DFT results

r2SCAN predicts that CdZnO2 (R-3m) has a volume of 11 Å³ per atom.

vdW-DF-cx gives NaLiTaNbO6 (R3) (+0.75% biaxial strain in the (0001) plane) a volume of 12 Å³ per atom.

PBEsol predicts that caesium bismuthide (Cs3Bi) (Fm-3m, No. 225) has a volume of 49 Å³ per atom.

GFN1-xTB (tight binding) gives C1 N1 Ti2 (P4/mmm, No. 123) (+0.5% (100) biaxial strain) a volume of 10 Å³ per atom.

PBEsol predicts that zinc-blende germanium carbide (F-43m, No. 216) (-0.75% (110) biaxial strain) has a volume of 12 Å³ per atom.

PBE gives Al3 N8 V3 (R-3m, No. 166) (-1.5% (0001) biaxial strain) a volume of 10 Å³ per atom.

PBEsol gives Ag4 Au1 In3 (P-6m2, No. 187) a volume of 20 Å³ per atom.

PBE gives lead metaantimonate (PbSb2O6) (R-3m, No. 166) a volume of 14 Å³ per atom. When PbSb2O6 (P-31m) is measured, the volume is 14.54 Å³/atom (diffraction).

PBE gives ordered Mo0.5W0.5Sb (P-3m1, No. 164) a volume of 22 Å³ per atom.

PBE predicts that bcc hafnium metal has a volume of 22 Å³ per atom. Experiment gives Hf (P63/mmc) a volume of 22.35 Å³/atom (diffraction).

PBE predicts that B2 nickel monosilicide (Pm-3m, No. 221) has a volume of 11 Å³ per atom. Measurements on NiSi (Pnma) find a volume of 12.09 Å³/atom (diffraction).

PBE predicts that O6 Sc2 Sr1 Zr1 (R32, No. 155) has a volume of 13 Å³ per atom.

r2SCAN predicts that Sc2AlN3 (Immm) (-1.5% biaxial strain in the (001) plane) has a volume of 10 Å³ per atom.

rev-vdW-DF2 predicts that Mo1 Nb1 S2 Se2 (P-6m2, No. 187) has a volume of 20 Å³ per atom.

PET-OMAD-S (machine-learned potential) predicts that antiperovskite Ca3PbO (Pm-3m) (at 3 GPa) has a volume of 21 Å³ per atom. As measured, Ca3PbO (Pm-3m) at ambient pressure has a volume of 22.77 Å³/atom (diffraction).

r2SCAN gives tetragonal barium tungsten oxide a volume of 17 Å³ per atom.